DFT results

ruthenium monosilicide in P2₁3, no. 198, on the lattice of NiSi / DFT (LDA) / computed lowest direct bandgap 0.283 eV; vs experiment: unstrained RuSi (P213): band gap 0.31 eV (activated resistivity)
zinc aluminate in Fd3̄m, no. 227, on the lattice of ZnGa2O4 / DFT (LDA) / computed lowest direct bandgap 3.471 eV
fluorite hafnium oxide / DFT (PBEsol) / computed lowest direct bandgap 3.897 eV; vs experiment: HfO2 (monoclinic, P21/c): smallest direct gap 5.61 eV (powder, 300 K, diffuse reflectance)
cesium peroxide in Immm, no. 71, +3% uniaxial strain along [001], other dimensions held / HSE06@PBE / computed lowest direct bandgap 3.442 eV
BiCsMg in P4/nmm, no. 129 / DFT (PBEsol) / computed lowest direct bandgap 0.640 eV
AlIn₃P₄ in Pm, no. 6, on the lattice of In3AlAs4 / HSE06@PBE / computed lowest direct bandgap 1.204 eV; vs experiment: AlIn3P4 (alloy, P63mc): band gap 2.05 eV (nanostructure, 300 K, cathodoluminescence)
antifluorite Mg2Ge in Fm-3m / HSE06@PBE / computed lowest direct bandgap 1.671 eV; vs experiment: smallest direct gap 1.64 eV
HfO₆Sr₂Zr in P4/m, no. 83 / PBE+U / computed lowest direct bandgap 3.602 eV
Al3GaSb4 in P-43m, -1% biaxial strain in the (001) plane / HSE06@PBE / computed lowest direct bandgap 1.249 eV
GaIn₃N₅Sc in R3m, no. 160, on the lattice of In3GaAlN5 / DFT (PBE) / computed lowest direct bandgap 0.459 eV
O₄SiSn in Cmmm, no. 65, on the lattice of TiSiO4 / MS2 / computed lowest direct bandgap 3.239 eV
C₂CsLuO₆ in C2/c, no. 15, at 10 GPa / HSE06@PBE / computed lowest direct bandgap 6.722 eV
ILuPTl in R3m, no. 160, -2.4% biaxial strain in the (0001) plane / PBE+D3(BJ) / computed lowest direct bandgap 2.401 eV
bismuth selenide in Pnma, no. 62, -0.8% biaxial strain in the (010) plane / HSE06@PBE / computed lowest direct bandgap 1.323 eV; vs experiment: unstrained Bi2Se3 (tetradymite, R-3m): band gap 0.27 eV (298 K)
GaIn₃SSe₃ in P3m1, no. 156 / DFT (PBE) / computed lowest direct bandgap 0.450 eV
GeSiAs2O in Cc, -2.4% biaxial strain in the (100) plane / HSE06@PBE (remark: doubtful: the step to a band edge, which was taken from another method's bands, may not hold here) / computed lowest direct bandgap 1.439 eV
Cd₃HgS₃Se in P3m1, no. 156, on the lattice of HgZn3S3Se / SCAN / computed lowest direct bandgap 0.935 eV
Al₄AsP₃ in Amm2, no. 38, +2.4% uniaxial strain along [010], other dimensions held / GW (G0W0@PBE) / computed lowest direct bandgap 2.055 eV
CdO₄Sn₃ in C2/m, no. 12, +3.6% biaxial strain in the (001) plane / DFT (LDA) / computed lowest direct bandgap 1.092 eV
MgO in Fm-3m, +3% biaxial strain in the (111) plane, other dimensions held / DFT (r2SCAN) / computed lowest direct bandgap 4.958 eV; vs experiment: unstrained MgO (Fm-3m): band gap 7.8 eV
zinc silicon nitride in P3m1, no. 156 / hybrid DFT (HSE06) / computed lowest direct bandgap 1.876 eV
MgSiN2 in R3m, on the lattice of MgGeN2 / HSEsol / computed lowest direct bandgap 2.212 eV; vs experiment: MgSiN2 (Pna21): smallest direct gap 6.35 eV (film, optical transmittance)
BaO₆SrZr₂ in Amm2, no. 38, started as Amm2 / HSE06@PBE / computed lowest direct bandgap 5.411 eV
BaO₆PbTi₂ in Pmm2, no. 25, +2% uniaxial strain along [001], other dimensions held / DFT (PBE) / computed lowest direct bandgap 2.281 eV